Computed values

formula & space group & functional & remark & net magnetization [Bohr magnetons per atom] & experiment \\
\hline
ScCd2Sn & P4/mmm & r2SCAN+rVV10 & - & 0.0 & - \\
NbBeB & P-6m2 & r2SCAN & - & 0.0 & - \\
triclinic HoCoFeCl$_{7}$ & P-1 & r2SCAN+U+rVV10 & 4f moments left out; the magnetic order is undecided & 0.7 & - \\
monoclinic BaLa$_{2}$MnO$_{6}$ & P2$_{1}$ & r2SCAN+U & - & 0.0 & - \\
cubic Mg$_{3}$VO$_{4}$ & Pm-3m & HSE06 & - & 0.0 & - \\
LaMnFeCrN4 & P1 & r2SCAN & the magnetic order is undecided & 0.1 & - \\
cubic Sr$_{3}$SnO$_{4}$ & I-43m & r2SCAN & - & 0.0 & - \\
orthorhombic SrMn$_{2}$As$_{2}$ & Pnma & r2SCAN & - & 0.0 & - \\
rhombohedral YFe$_{3}$ & R-3m & r2SCAN & - & 1.6 & saturation moment per atom 1.33 μB (2 K, SQUID magnetometry) \\
tetragonal NaYSn & P4/nmm & r2SCAN & - & 0.0 & - \\
AuTaWTe5 & Pm & r2SCAN+rVV10 & - & 0.0 & - \\
monoclinic InGa$_{3}$N$_{4}$ & Cm & r2SCAN & - & 0.0 & - \\
monoclinic Ga$_{5}$Ge$_{3}$ & C2/m & r2SCAN & - & 0.0 & - \\
MnNH·NH₃ & #14 & r2SCAN+rVV10 & - & 0.0 & - \\
tetragonal tellurium dioxide & I-42d & r2SCAN+D4 & - & 0.0 & - \\
tetragonal Sn$_{3}$Bi$_{2}$ & I4/mmm & r2SCAN+rVV10 & - & 0.0 & - \\
monoclinic Na$_{9}$Tl$_{3}$NiCo$_{7}$W$_{6}$O$_{32}$ & Cm & r2SCAN+U & - & 0.0 & - \\
hexagonal CsKTe & P6$_{3}$ & SCAN & - & 0.0 & - \\
NaScGaZr2N5 & P3m1 & r2SCANh & - & 0.0 & - \\
monoclinic In$_{2}$SiTe$_{5}$ & Cc & r2SCAN+rVV10 & - & 0.0 & - \\
monoclinic BaLaFeMoO$_{6}$ & P2$_{1}$/m & r2SCAN+U & - & 0.0 & - \\
cubic AlCr$_{3}$S$_{4}$ & Pm-3m & r2SCAN & - & 0.5 & - \\
triclinic CsMn$_{2}$SbBr$_{2}$ & P-1 & r2SCAN+rVV10 & - & 0.0 & - \\
orthorhombic InAl$_{2}$As$_{3}$ & Imm2 & HSE06 & - & 0.0 & - \\